Calculated properties

Calculations on Mn2O3 (Pbcn) with DFT-r2SCAN yield a bulk modulus of 189 GPa. Measurements on Mn2O3 (Ia-3) find a bulk modulus of 169.1 GPa (powder, synchrotron X-ray diffraction in a diamond anvil cell). With r2SCAN+rVV10, we obtain for Y5Ge4Se14 (P1) a bulk modulus of 48 GPa. Calculations on NbCuF8 (P2_1) with r2SCAN+rVV10 yield a bulk modulus of 29 GPa. Calculations on K4Tl2PbHg8CdS16 (F222) with DFT-r2SCAN yield a bulk modulus of 21 GPa. Calculations on TiClF3 (I4_1/a) with DFT-r2SCAN yield a bulk modulus of 7 GPa. Calculations on Al3Ru3CoV (R-3m) with DFT-r2SCAN yield a bulk modulus of 231 GPa. Calculations on Zr3TiIn4Si6Te2 (Amm2) with r2SCAN+rVV10 yield a bulk modulus of 71 GPa. Calculations on ZrGeSb (P4/nmm) with DFT-r2SCAN yield a bulk modulus of 105 GPa.